First-principles data

| Formula | Space group | Method | Remark | Volume [Å³/atom] | experiment |
|---|---|---|---|---|---|
| AgBiP2S6 | P-1 | r2SCAN+D3 | - | 22 | volume = 21.67 Å³/atom (293 K, diffraction) |
| BaV2O6·H2O | P212121 | BLYP | it relaxed far from the starting structure | 16 | - |
| WOCl4 (tungsten(VI) oxytetrachloride) | I4 | r2SCANh | - | 25 | volume = 23.94 Å³/atom (diffraction) |
| hP12-tungsten diboride | - | r2SCAN+rVV10 | - | 9 | volume = 8.91 Å³/atom (diffraction) |
| rhombohedral chromium(III) bromide | - | optB86b-vdW | - | 26 | volume = 25.74 Å³/atom (diffraction) |
| ZnSb2O6 (zinc antimonate) | P42/mnm | DFT (LDA) | - | 11 | volume = 11.19 Å³/atom (diffraction) |
| ThCr2Si2-type BaPd2As2 | I4/mmm | r2SCAN+rVV10 | - | 21 | - |
| SrCu2O2 | I41/amd | optB86b-vdW | - | 15 | - |